* SnSi3O8 [C2]: LDA E$_{form}$ -2.73 eV/atom
* NiCu$_{8}$Sb$_{3}$ [I$\bar{4}$m2, tetragonal]: PBEsol volume 14.0 A^3/atom
* rock-salt titanium carbide: PBE VRH Poisson's ratio 0.208, polycrystalline longitudinal elastic wave velocity v$_{l}$ 10.08 km s⁻¹, transverse sound velocity v$_{t}$ of the polycrystalline aggregate 6.120 km s⁻¹, θ$_{D}$ from elastic constants 929.2 K; vs experiment: Poisson's ratio = 0.188 (298 K), longitudinal speed of sound = 10.09 km/s (ceramic, 96% dense, pulse-echo ultrasonic), transverse speed of sound = 6.1 km/s (ceramic, 96% dense, pulse-echo ultrasonic), Debye temperature = 841 K
* In$_{2}$Al$_{5}$AsSb$_{4}$P$_{2}$ [Cm, monoclinic], -0.5% uniaxial strain along [100]: PBEsol CBM effective mass 0.10 mₑ
* Ga3AlO6 [Cm], at 3 GPa: PBEsol volume 10.1 A^3/atom
* CuAu-type copper indium diselenide: PBEsol lowest Γ-point phonon frequency excluding acoustic modes (imaginary reported as negative) 49.97 cm-1
* GeC5Si2 [Cm]: HSE06@PBE calculated smallest valence-to-conduction band gap at the same k-point 2.674 eV
* beta-Fe$_{2}$PO$_{5}$, +1% uniaxial strain along [110]: r2SCAN unit-cell edge length a 5.357 angstrom, lattice parameter c 12.45 angstrom, density ρ 4.140 g/cm³, average distance from each atom to its closest neighbor 1.726 angstrom, minimum first-shell distance around Fe 2.053 angstrom, d$_{max}$ from Fe to its first coordination shell 2.079 angstrom; vs experiment: unstrained Fe2PO5 (α, Pnma): density = 4.039 g/cm³ (single crystal); unstrained Fe2PO5 (I41/amd): a = 5.342, c = 12.485 Å (17 K, diffraction)
* Ge$_{3}$S$_{2}$Se$_{4}$ [P3m1, trigonal]: PBE calculated electronic band gap 0.00 eV
* BaGa2As2 [P21/c], at 4.5 GPa: PBEsol volume 23.1 A^3/atom; vs experiment: BaGa2As2 (P21/c) at ambient pressure: volume = 25.62 Å³/atom (200 K, diffraction)
* Al4PAs3 [Pmm2]: HSE06@PBE calculated smallest valence-to-conduction band gap at the same k-point 2.083 eV
* HfZr$_{2}$TiO$_{8}$ [Pmm2, orthorhombic]: PBE unit-cell edge length a 3.564 angstrom, cell parameter along the b axis 3.567 angstrom, lattice parameter c 10.54 angstrom, density ρ 6.650 g/cm³, average distance from each atom to its closest neighbor 2.031 angstrom
* LiGaO2 [I41/amd]: PBEsol lowest Γ-point phonon frequency excluding acoustic modes (imaginary reported as negative) 173.8 cm-1, mean clamped-ion dielectric constant 4.010, orientationally averaged refractive index in the long-wavelength limit 2.002, birefringence Δn (n$_{e}$ − n$_{o}$) -0.004; vs experiment: LiGaO2 (Pna21): electronic permittivity = 3.03 (along a, by spectroscopic ellipsometry), refractive index = 1.7589 (single crystal, at 620 nm, middle principal value)
* CoNi2Si6 [P-3m1], -4.5% biaxial strain in the (0001) plane: PBEsol DOS near E$_{F}$ (about ±0.2 eV) 0.156 states/eV per atom, strain energy per atom 69.46 meV atom⁻¹, mean biaxial stress (tension positive) -20.54 GPa
* rutile GeO2 [P42/mnm], -0.75% uniaxial strain along [110]: PET-OMat-S (machine-learned potential) volume 9.7 A^3/atom; vs experiment: unstrained GeO2 (P42/mnm): volume = 9.21 Å³/atom (diffraction)
* KZnLaH$_{6}$ [P3m1, trigonal], +3% shear strain between [0001] and [1-100]: PBEsol (remark: without LO-TO splitting) highest Γ-point phonon frequency 1307 cm-1